DFT results

AgO₂ (space group No. 131) by r²SCAN -> magnetic moment 0.0 Bohr magnetons per atom
MgC2 (space group P42/mnm) by r²SCAN -> magnetic moment 0.0 Bohr magnetons per atom
HeAs₂Se₃ (space group No. 31) by r²SCAN+rVV10 -> magnetic moment 0.0 Bohr magnetons per atom
laitakarite (Bi₄Se₃) (space group No. 166) by vdW-DF-cx -> magnetic moment 0.0 Bohr magnetons per atom
CuHS (space group No. 29) by r²SCAN+D4 -> magnetic moment 0.0 Bohr magnetons per atom
MoTe (space group P63/m) by r²SCAN+rVV10 -> magnetic moment 0.0 Bohr magnetons per atom
KAuS (space group No. 51) by r²SCAN -> magnetic moment 0.0 Bohr magnetons per atom
CaSn₂Ge₃Te₆ (space group No. 6) by rev-vdW-DF2 -> magnetic moment 0.0 Bohr magnetons per atom
Ca₃BeTiN₄ (space group No. 52) by GGA-PBEsol -> magnetic moment 0.0 Bohr magnetons per atom
LiNbO3-type FeGaO₃ by r²SCAN+U -> magnetic moment 0.0 Bohr magnetons per atom [measured: FeGaO3 (orthorhombic Pc2_1n, Pna21): saturation moment per atom = 0.09 μB (ceramic, 5 K, vibrating sample magnetometry)]
Ti₄NiH₅ (space group No. 115) by r²SCAN -> magnetic moment 0.0 Bohr magnetons per atom
Li₃Pt₂Bi₂ (space group No. 31) by r²SCAN+rVV10 -> magnetic moment 0.0 Bohr magnetons per atom
InSn (space group No. 166) by r²SCAN -> magnetic moment 0.0 Bohr magnetons per atom
SrRu₂B₂ (space group No. 139) by r²SCAN -> magnetic moment 0.0 Bohr magnetons per atom
KSnH₃ (space group No. 8) by r²SCAN+rVV10 -> magnetic moment 0.0 Bohr magnetons per atom
NaGeBr₃ (space group No. 148) by r²SCAN -> magnetic moment 0.0 Bohr magnetons per atom
CaV₂O₆ (space group No. 139) by r²SCAN -> magnetic moment 0.0 Bohr magnetons per atom
YbCl₂ (space group No. 225) by r²SCAN+rVV10 -> magnetic moment 0.0 Bohr magnetons per atom
CuAlCl₄ (space group No. 112) by r²SCAN+D4 -> magnetic moment 0.0 Bohr magnetons per atom
FePTe (space group No. 14) by r²SCAN -> magnetic moment 0.0 Bohr magnetons per atom
Ca₂ThTe₄ (space group No. 65) by r²SCAN -> magnetic moment 0.0 Bohr magnetons per atom
SrPd2As2 (space group P4/mmm) by r²SCAN -> magnetic moment 0.0 Bohr magnetons per atom
KVW₂O₉ (space group No. 35) by r²SCAN -> magnetic moment 0.0 Bohr magnetons per atom
Pd₂Au (space group No. 62) by r²SCAN -> magnetic moment 0.0 Bohr magnetons per atom
Li₂CoO₃ (space group No. 12) by r²SCAN+U -> magnetic moment 0.0 Bohr magnetons per atom
KZn2Sb2 (space group I4/mmm) by r²SCAN -> magnetic moment 0.0 Bohr magnetons per atom
L10 TiIr by GGA-PBEsol -> magnetic moment 0.0 Bohr magnetons per atom
Cu₆S₅ (space group No. 148) by r²SCAN -> magnetic moment 0.0 Bohr magnetons per atom
Li₃Ag₂H₂ (space group No. 166) by vdW-DF3-opt2 -> magnetic moment 0.0 Bohr magnetons per atom
Mg₂Ti₃B₂O₄ (space group No. 187) by r²SCAN -> magnetic moment 0.0 Bohr magnetons per atom
FrUTaO₆ (space group No. 76) by r²SCAN -> magnetic moment 0.0 Bohr magnetons per atom
Y₃GaGe₂ (space group No. 63) by GGA-PBE -> magnetic moment 0.0 Bohr magnetons per atom